Calculated properties

r2SCAN meta-GGA predicts that the (0001) surface of LaPd5 in P6/mmm has a surface energy per unit area of 1.52 J/m2.

r2SCAN+rVV10 predicts that Al1 C1 Ca1 in R3̄m has a rigidity modulus of 40 GPa and a Young's modulus E of 104 GPa.

r2SCAN meta-GGA gives B6 Fe1 V1 in Pmmn an average volume per atom of 7.5 A^3/atom.

r2SCAN+rVV10 gives Sc2Ta2W3Re2 in P-3m1 a bulk modulus K of 223 GPa.

r2SCAN+rVV10 predicts that the (10-2) surface of AcI3 in P21/m has a surface energy per unit area of 0.17 J/m2.

r2SCAN meta-GGA predicts that Cu4 S1 Te5 in Pmmn has a crystallographic density Dx of 6.57 g cm⁻³, an E_hull (compound itself excluded from the hull) of 96 meV per atom, a crystal binding energy relative to isolated atoms of 3.01 eV atom⁻¹ and a density of states at the Fermi level of 0.56 per eV per atom.

r2SCAN+rVV10 gives the (101̄4) facet of Ge3 Sn1 Te4 in R3m a surface energy per unit area of 0.35 J/m2.

HSE06 hybrid DFT predicts that MgSn2O5 in Cmcm has a calculated band-gap energy of 3.59 eV.

r2SCAN meta-GGA gives Pd17 Sr5 Y2 in Cmm2 an enthalpy of formation of -0.66 eV atom⁻¹.

r2SCAN, against HSE06's band edges gives As on Se's site in Cu3PSe4 in Pmn21 a depth of the defect's deepest level from the nearer band edge of 0.18 eV, an acceptor charge transition level referenced to the VBM of 0.18 eV, a classical capture barrier height in the configuration coordinate diagram of 2.25 eV and a photon energy at the acceptor emission maximum of 0.81 eV.

r2SCAN meta-GGA gives AcGe3 in I4/mmm a crystallographic density Dx of 7.90 g cm⁻³, a crystal binding energy relative to isolated atoms of 4.20 eV atom⁻¹ and a density of states at the Fermi level of 0.317 per eV per atom.

r2SCAN meta-GGA gives CaCu15ZnGa15Te32 in P1 an enthalpy of formation of -0.38 eV atom⁻¹.

r2SCAN meta-GGA predicts that Zr in Fm3̄m has an enthalpy of formation of 0.07 eV atom⁻¹.

r2SCAN meta-GGA predicts that Sc2SbS in Pnma has an enthalpy of formation of -1.63 eV atom⁻¹.

r2SCAN+rVV10 gives Cs6 O5 Zn2 in Cm an energy of the self-trapped electron level below the conduction band edge of 1.05 eV, an energy gain on self-trapping of an excess electron of 0.09 eV and a depth of the small electron polaron state localised on zinc of 1.05 eV.

r2SCAN0 predicts that monoclinic Y2O3 in C2/m has an average volume per atom of 13.6 A^3/atom. In the lab, Y2O3 (Ia-3) shows a volume of 14.90 Å³/atom (295 K, diffraction).

r2SCAN meta-GGA predicts that Cu12 Ni6 O1 in P2₁/m has a rigidity modulus of 55 GPa and a Young's modulus E of 147 GPa.

r2SCAN meta-GGA gives O4 Sr1 Tm2 in Cmcm a self-trapping energy of the hole polaron of 0.64 eV and a single-particle level of the hole polaron measured from the VBM of 1.78 eV.

r2SCAN+U gives Ni1 O3 Sr1 in C2/m a crystallographic density Dx of 5.53 g cm⁻³ and an E_hull (compound itself excluded from the hull) of 48 meV per atom.

r2SCAN meta-GGA predicts that Ca2 O3 Zn1 in Cmc2₁ has an enthalpy of formation of -2.60 eV atom⁻¹.

a search for hops corrected in HSE06 (with a learned potential, which alone relaxed some or all structures) predicts that LiMgTiTaO6 in R3 (ion: Cu, by: interstitial, directions: 1) has a lowest barrier to long-range interstitial Cu migration with the HSE06 hybrid functional of 0.91 eV.

r2SCAN+rVV10 gives the (221) facet of Na1 Sb1 Se2 in C2/c a surface energy per unit area of 0.34 J/m2.

r2SCAN meta-GGA gives the (112̄0) facet of As1 Ga1 O6 Si1 in P312 a surface energy per unit area of 1.44 J/m2.

an optimally tuned hybrid (PBE-based, with a spin-orbit correction) predicts that Ag1 Li1 P2 S6 in C2/m has a calculated band gap indirectness (E_dir − Eg) from the optimally tuned hybrid of 0.38 eV.